[OFR2] Pd5AuAl6 in P2/m, no. 10, Ag_{Pd} (site 2 of 3), 1 in 20: density of states within about 0.4 eV of the Fermi level = 0.279 states/eV per atom
[r2SCAN+D3(BJ)] H2InCl5 in P1, no. 1: hole mass (harmonic mean over directions) = 1.852 m_e
[DFT-HSE06] Zr4Mo4CN7 in Pm, no. 6, Va_{N} (q = 0) (site 1 of 7), 32-atom cell: density of states within about 0.4 eV of the Fermi level = 0.289 states/eV per atom
[HSE06+D3(BJ)] TaSn3S7Se in P3m1, no. 156, Se_{S} (q = 0) (site 7 of 7), 36-atom cell, from the pure elements (remark: doubtful: it includes the strain energy of another functional's geometry): formation energy = 0.30 eV
[DFT-PBEsol] chalcopyrite ZnSnN2(110), 5.0 Å film: surface energy = 1.65 J/m2
[HISS] monoclinic InTaO4, Pt_{In}, 25% Pt: calculated widest gap near the Fermi level = 2.379 eV, calculated gap between filled and empty levels = 2.379 eV, net spin moment of the cell = 1 μB, largest spin moment on one atom = 0.634 μB
[HISS] BaAgF5 in P-1, (001) surface, 7.6 Å film: ionization energy = 10.73 eV
[DFT-HSE06] Ba3Ag2Sn2, slab cut parallel to the (001) plane, about 8 Å thick (on the ordered crystal's own axes), with Si for the outermost Sn: work function = 2.25 eV
[HISS+SOC] Ag2CdSiSeTe3(010) in Cm, no. 8, 13.1 Å film: calculated band gap = 1.69 eV
[rev-vdW-DF2] α-SnSe, 2D sheet, 3 layers: electron affinity = 3.84 eV; vs measured: SnSe (orthorhombic (GeS-type, Pnma)): electron affinity 4.03 eV ((100) face, photoemission plus optical absorption)
[DD-PBE0] Y6TaNbO14 in C2/m, neutral O vacancy (site 1 of 5), 44-atom cell: calculated widest gap near the Fermi level = 2.739 eV, calculated gap between filled and empty levels = 2.452 eV
[DFT-r2SCAN] Hf2Nb2WC5 in R3m, no. 160, Si_{C} (next to 6 Hf), 1 in 20: lattice constant a = 3.220 Å, lattice constant c = 39.45 Å, mean distance from the doped site to its 6 nearest neighbours = 2.447 Å, change in volume per atom = 2.660 %
[DFT-HSE06] Ga2AsBi(110) in I-42d, no. 122, 10.6 Å film: calculated band gap = 0.98 eV
[DFT-PBEsol] LaCu2 in I41/amd: formation energy = -0.15 eV/atom
[r2SCAN+rVV10] beta-SrCN2(11-20), 3.9 Å film: surface energy = 0.65 J/m2
[DFT-r2SCAN] Ti3TaRu2 in P4/mmm, (110) surface, 8.6 Å film: density of states within about 0.2 eV of the Fermi level = 0.713 states/eV per atom
[DFT-PBEsol] Pd6In2SnSb in Pmm2, no. 25: density of states within about 0.4 eV of the Fermi level = 0.454 states/eV per atom
[DFT-r2SCAN] ScMnRuSi2 in I-4m2, no. 119, Si_{Sc} (q = 0), 25-atom cell, from the pure elements: formation energy = 4.48 eV
[rMS-RPBEl] BaRhIn2(001) in Cmcm, no. 63, 12.0 Å film: density of states within about 0.2 eV of the Fermi level = 0.546 states/eV per atom
[HISS] CoPt2Ni3(010) in Cm, no. 8, 7.9 Å film: density of states within about 0.2 eV of the Fermi level = 0.186 states/eV per atom, spin polarisation near the Fermi level = 0.61 %, largest spin moment on one atom = 2.508 μB
[DFT-r2SCAN] Ti4MnCo in P2/m, no. 10: lattice constant a = 4.220 Å, lattice constant b = 4.229 Å, lattice constant c = 5.215 Å, density = 5.956 g/cm³, mean distance to the nearest neighbour = 2.561 Å, mean distance from Mn to its 8 nearest neighbours = 2.564 Å
[HISS] Y2ScIn3Se6 in C2/m, no. 12: calculated band gap = 1.12 eV
[DFT-HSE06] ordered NaBr0.2I0.8 in I4/mmm, no. 139: calculated widest gap near the Fermi level = 4.647 eV, calculated gap between filled and empty levels = 4.647 eV
[DFT-PBEsol] BaCrO4 in Pnma, no. 62, W_{Cr}, 1 in 8 (remark: doubtful: two programs disagree under PBEsol): substitution energy = -0.91 eV